DFT results

GeSi2N4 (P21/m) by DFT-HSE06 → calculated band gap 5.14 eV
Sc2VN3 (P-3m1) by DFT-PBEsol → calculated band gap 0.00 eV
α-cesium hydrogen fluoride (I4/mcm) by HSE06@PBE → calculated band gap 8.75 eV
(0001) Pd3Zn surface (P63/mmc), d_slab = 4.5 Å by DFT-PBE → calculated band gap 0.00 eV
(100) SrNi2Ge2 surface (I4/mmm), d_slab = 6.2 Å by DFT-PBEsol → calculated band gap 0.00 eV; vs experiment: bulk SrNi2Ge2 (ThCr2Si2 type, I4/mmm): band gap 0 eV (a metal, no gap)
wurtzite AlN (P63mc), (10-10) surface, 8.1 Å film by DFT-PBEsol → calculated band gap 2.56 eV; vs experiment: bulk AlN (hexagonal, P63mc): band gap 6.0 eV
Ti2NbN3 (I4/mmm), (001) surface, 6.4 Å film by DFT (LDA) → calculated band gap 0.00 eV
PtNiSi2 (Pmn21), (100) surface, 10.6 Å film by WC → calculated band gap 0.00 eV
Y2ScInN4 (C2/m) by WC → calculated band gap 0.86 eV
CdGeN2 (P3m1), (11-20) surface, 6.6 Å film by DFT-PBEsol → calculated band gap 0.24 eV
(11-20) wurtzite magnesium telluride surface, d_slab = 11.4 Å by PBE+D3(BJ) → calculated band gap 2.71 eV; vs experiment: bulk MgTe (β, wurtzite, P63mc): band gap 3.49 eV (direct)
Cr2CN (P-3m1) by DFT-r2SCAN → calculated band gap 0.00 eV
rhombohedral Bi2Se3 (R-3m) by HSE06@PBE → calculated band gap 0.52 eV; vs experiment: band gap 0.27 eV (tetradymite, 298 K)
Fe2PtPd (I4/mmm) by r2SCAN+rVV10 → calculated band gap 0.00 eV
NiGe (nickel monogermanide), thin film exposing the (001) face, roughly 9 angstroms thick by rev-vdW-DF2 → calculated band gap 0.00 eV
tetradymite-type Bi2Te2Se, 2D form, layer number N = 1 by vdW-DF2 → calculated band gap 0.87 eV; vs experiment: Bi2Te2Se (R-3m): band gap 0.3 eV (n-type)
Ga2AlBN2As2 (Pm) by HSEsol → calculated band gap 0.00 eV
(100) D0a TaNi3 surface, d_slab = 4.2 Å by DFT-PBEsol → calculated band gap 0.00 eV
PbSi2GeSn2 (P3m1) by DFT-PBE → calculated band gap 0.00 eV
CsRbSb4S8 (P1) by DFT-PBE → calculated band gap 1.41 eV
Li2HfO3 (lithium metahafnate) (C2/m), (100)-oriented surface, d_slab = 14.0 Å by HSE06@PBE → calculated band gap 6.03 eV
tetradymite-type Sb2SeTe2, 2D form, 3-layer by DFT-HSE06 → calculated band gap 0.43 eV; vs experiment: bulk Sb2SeTe2 (R-3m): band gap 0.34 eV (296 K, optical transmission)
Fe7NiB4 (Amm2) by DFT (LDA) → calculated band gap 0.00 eV
NaBiSSe (R3m) by HSE06@PBE → calculated band gap 1.88 eV
Al2PAs (Cm) by PW91 → calculated band gap 1.52 eV
moganite (silicon(IV) oxide) (C2/c), (001)-oriented surface, d_slab = 13.7 Å by DFT (LDA) → calculated band gap 2.08 eV; vs experiment: bulk SiO2 (α-quartz, P3121): band gap 8.9 eV
InSn (C2/m) by optB88-vdW → calculated band gap 0.00 eV; vs experiment: InSn (phase not stated): band gap 0 eV (a metal, no gap)
CaMoS2Cl (I-4m2) by DFT-PBE → calculated band gap 0.00 eV
B4N3P (Cm) by DFT (LDA) → calculated band gap 1.22 eV
(10-10) Ti3Ta3Ru4Cu2 surface (P-3m1), d_slab = 11.4 Å by DFT-PBE → calculated band gap 0.00 eV
rhombohedral Sb2Se3 (R-3m), sheet, 2 layers by HSE06+D3(BJ) (remark: doubtful: the step to a band edge, which was taken from another method's bands, may not hold here) → calculated band gap 0.51 eV; vs experiment: bulk Sb2Se3 (phase not stated): band gap 1.2 eV (direct, approximate)
AlCu, thin film exposing the (100) face, thickness ≈ 9 Å, Pt substituted for the outermost Al by DFT (LDA) → calculated band gap 0.00 eV